First-principles data

Hg4S2SeTe (space group P3m1, no. 156) by DFT-PBEsol → second-order elastic constant C44 11.66 GPa, Poisson's ratio νH in the Hill approximation 0.375, longitudinal sound speed in the polycrystalline material 2.977 km s⁻¹, vt (polycrystal) 1.333 km s⁻¹, Debye temperature (elastic) 146.8 K
Ni4ZnAs3 (space group P-6m2, no. 187) by DFT-PBEsol → bulk elastic modulus 151 GPa
Bi2OSe2 (space group C2/m, no. 12) by MACE-MPA-0+D3(BJ) (machine-learned potential) → E_form -0.76 eV atom⁻¹
V6RhSi (space group Pm-3, no. 200) by DFT-HSE06 → minimum optical phonon frequency ω_min at the Γ point (imaginary modes negative) 140.1 cm^-1
TiNbMoCu (space group F-43m, no. 216), (001) biaxial strain, ε = -0.5% by DFT-HSE06 → minimum optical phonon frequency ω_min at the Γ point (imaginary modes negative) 174.6 cm^-1
ScRh2Pt (space group P4/mmm, no. 123) by BEEF-vdW → atomic volume 15.6 Å3/atom
KNa2AuS2 (space group Pnnm, no. 58) by SevenNet-l3i5 (machine-learned potential) (remark: doubtful: it relaxed to a cell whose proportions differ from the given one's by over 8%) → bulk elastic modulus 20 GPa
CaMgS2 (space group Cmcm, no. 63) by DFT-r2SCAN → mass per unit volume 2.394 g/cm³, average nearest-neighbor distance ⟨dNN⟩ 2.523 Å, a 4.065 Å, lattice parameter b 15.87 Å, lattice parameter c 5.530 Å, shortest interatomic distance involving Mg 2.407 Å
La2In3Sn (space group Cm) by PET-OMAD-S (machine-learned potential) → Hill shear modulus 25.26 GPa, Young's modulus (Voigt–Reuss–Hill average) 65.92 GPa, Poisson's ratio νH in the Hill approximation 0.305, longitudinal sound speed in the polycrystalline material 3.479 km s⁻¹, vt (polycrystal) 1.843 km s⁻¹, Debye temperature (elastic) 203.0 K
Ti4Rh3Au5 (space group C2/m, no. 12) by DFT-r2SCAN → E_form -0.45 eV atom⁻¹
orthorhombic calcium chloride (space group Pnnm, no. 58) by DFT-PBEsol → atomic volume 27.4 Å3/atom; vs experiment: volume 28.09 Å³/atom (diffraction)
Y2AlSi2 (space group Immm, no. 71) by DFT-r2SCAN → N(E) within ~0.2 eV of EF 0.453 states/eV per atom, free-carrier plasma energy averaged over all directions 4.061 eV, ρ × λ (directional average) 17.02 10⁻¹⁶ Ω m²
Sr4AsP11 (space group P1, no. 1) by PBEsol+D3(BJ) (remark: doubtful: it relaxed to a cell whose proportions differ from the given one's by over 8%) → conduction-band effective mass 0.43 mₑ
MgZn2STeSe (space group C2, no. 5) by DFT-HSE06 → computed band-gap energy 2.45 eV
SnGe5N8 (space group F-43m, no. 216), (001) biaxial strain, ε = -0.8% by DFT-PBEsol → minimum optical phonon frequency ω_min at the Γ point (imaginary modes negative) 147.2 cm^-1, directionally averaged lattice thermal conductivity κL at room temperature 32.53 W m-1 K-1, phonon thermal conductivity κph in the plane normal to c at room temperature 32.15 W m-1 K-1, κL along the c axis at room temperature 33.28 W m-1 K-1, isotopically pure lattice thermal conductivity κ_pure at room temperature, averaged over x, y and z 34.27 W m-1 K-1
Ca2Cu2PAs (space group P-6m2, no. 187) by DFT (LDA) → atomic volume 18.0 Å3/atom